Calculated properties

Within PET-OMat-S (machine-learned potential), tetragonal LuCaBaAsO₆ (P4₂/mmc) ((001) plane strained biaxially by +1%) is found to have an E(ε) − E(0) of 2.464 meV/atom and an average in-plane normal stress (+ tensile, − compressive) of 2.959 GPa.

Within LDA, monoclinic Zr₂HfCo₆Si₆ (C2/m) (-0.75% uniaxial deformation along [100]) is found to have a DOS within ~0.4 eV of E_F of 0.560 states/eV per atom, an E(ε) − E(0) of 0.737 meV/atom and a σ (uniaxial, tension positive) of -2.276 GPa.

Ta2V2GeSi7 (Imm2) was studied in AM05, where its DOS within ~0.4 eV of E_F equals 0.354 states/eV per atom.

CdHg2Zn2S5 (Imm2) (-0.75% biaxial strain in the (010) plane) was studied in PBE, where its hole effective mass (harmonic mean over directions) equals 0.229 m0, its E(ε) − E(0) equals 0.894 meV/atom and its average in-plane normal stress (+ tensile, − compressive) equals -0.702 GPa.

rhombohedral ordered W₀.₅Mo₀.₅S₂ (R3m) (+2.25% biaxial strain parallel to (0001), zero out-of-plane strain) was studied in r2SCAN, where its m_e* equals 0.60 m0.

Sn2SiGeTe8 (Imm2) was studied in SCAN (remark: doubtful: it includes the strain energy of another functional's geometry), where its formation energy equals 0.16 eV/atom.

Within PBE, orthorhombic IrTiO₄ (Pmmm) is found to have a V/N of 10.9 Å^3/atom.

Within PET-OMat-S (machine-learned potential), B2 RuTi (Pm-3m) is found to have a longitudinal sound velocity v_l (polycrystalline) of 6.442 km s⁻¹, an aggregate shear-wave velocity V_S of 3.581 km s⁻¹ and a Debye temperature from elastic wave velocities of 485.6 K.

cubic strontium zirconium trioxide (P = 6 GPa) was studied in PBE, where its calculated minimum direct band gap equals 3.678 eV.

Within CHGNet 0.3.0 (machine-learned potential), L12 Ru₃Nb ((001) plane strained biaxially by -1.6%) is found to have a V/N of 15.0 Å^3/atom.

tetragonal Hf₂SrBaO₆ (P4/mmm) was studied in PBE (remark: doubtful), where its hole effective mass (harmonic mean over directions) equals 1.229 m0.

Within PET-OMat-S (machine-learned potential), tetragonal WSnTe₈ (P422) is found to have a min. optical phonon freq. at Γ (imag. as negative) of 19.50 1/cm.

Li2SrSnS4 (I-42m) (at 1 GPa) was studied in HSE06@PBE, where its calculated minimum direct band gap equals 3.568 eV. Experimentally, Li2SrSnS4 (tetragonal, I-42m) at ambient pressure has a band gap of 3.1 eV.

Within PBE, hexagonal Ag₃Mg (P6₃/mmc) (remark: without LO-TO splitting) is found to have a highest phonon wavenumber at q = 0 (without LO–TO splitting) of 211 1/cm.

tetragonal ordered In₀.₅Al₀.₅P (P4̄m2) ((001) plane strained biaxially by -0.5%) was studied in PBEsol, where its min. optical phonon freq. at Γ (imag. as negative) equals 96.00 1/cm and its ε_∞ (isotropic average) equals 9.521.

Within r2SCAN, ScPb2TaO6 (Pmm2) is found to have a m_e* of 0.34 m0.

orthorhombic Hf₄CN₂ (Cccm) was studied in PBE, where its DOS within ~0.4 eV of E_F equals 0.469 states/eV per atom.

Within PBEsol, Ta2Nb2CrN5 (C2/m) is found to have an average nearest-neighbor distance at the 6-coordinate Cr site of 2.098 Å.

ZrSi5N8 (I-4) (on the lattice of GeSi5N8) was studied in LDA (remark: without LO-TO splitting), where its highest phonon wavenumber at q = 0 (without LO–TO splitting) equals 1058 1/cm.

Within GFN1-xTB (tight binding), rhombohedral B₅P₃As₂ (R3m) (+3% uniaxial deformation along [0001]) is found to have an E(ε) − E(0) of 11.69 meV/atom and a σ (uniaxial, tension positive) of 9.877 GPa.

tetragonal Ag₃LaBa₂O₆ (P4/mmm) ((110) plane strained biaxially by +1.5%) was studied in SevenNet-0 (machine-learned potential), where its V/N equals 18.7 Å^3/atom.

hexagonal ReSeTe (P6̄m2) was studied in PBE, where its DOS within ~0.2 eV of E_F equals 0.831 states/eV per atom, its near-E_F spin polarization equals 15.96 % and its largest single-site spin moment (m_max) equals 0.601 μ_B.

rock-salt lanthanum monosulphide (P = 2 GPa) was studied in PET-MAD-S 1.6 (machine-learned potential), where its V/N equals 25.1 Å^3/atom. In the lab, LaS (Fm-3m) at ambient pressure shows a volume of 25.08 Å³/atom (diffraction).

rhombohedral GaBP₂ (R3m) ((0001) plane strained biaxially by +2%) was studied in PET-OMAD-S (machine-learned potential), where its E(ε) − E(0) equals 8.718 meV/atom and its average in-plane normal stress (+ tensile, − compressive) equals 4.274 GPa.

Within PET-OMat-S (machine-learned potential), tetragonal Al₄Au₄TiBa (P4mm) is found to have an elastic stiffness c44 of 1.06 GPa and a Hill-averaged Poisson ratio of 0.455.

Within LDA, orthorhombic AgSbPCl (Amm2) is found to have a DOS within ~0.2 eV of E_F of 0.196 states/eV per atom.

A nanosheet of molybdenum sulfoselenide (MoSeS) was studied in HSEsol (remark: doubtful), where its EA equals 3.51 eV.

Within PBE, rhombohedral AgSbSn₂O₆ (R3) is found to have a calculated minimum direct band gap of 1.712 eV.

CuAu-ordered In₀.₅Ga₀.₅P was studied in GFN1-xTB (tight binding), where its shear modulus (VRH average) equals 32.94 GPa, its Young's modulus E in the Hill approximation equals 85.78 GPa, its elastic stiffness c11 equals 122.8 GPa, its elastic stiffness c12 equals 36.38 GPa, its elastic stiffness c13 equals 57.20 GPa and its elastic stiffness c33 equals 102.8 GPa.

Within PBEsol, In3Al3N5P (P3m1) (+1.5% biaxial strain in the (0001) plane) is found to have an E(ε) − E(0) of 4.808 meV/atom and an average in-plane normal stress (+ tensile, − compressive) of 3.592 GPa.

A nanosheet of BiScSb₂Se₂Te₄ (uniaxial strain ε_xx = +1.5%, x ∥ shortest lattice vector) was studied in PBE, where its calculated energy band gap equals 0.81 eV.

monoclinic Mo₃WS₅Se₃ (Cm) ((100) plane strained biaxially by -0.75%) was studied in PET-MAD-S 1.6+D3(BJ) (machine-learned potential), where its V/N equals 18.6 Å^3/atom.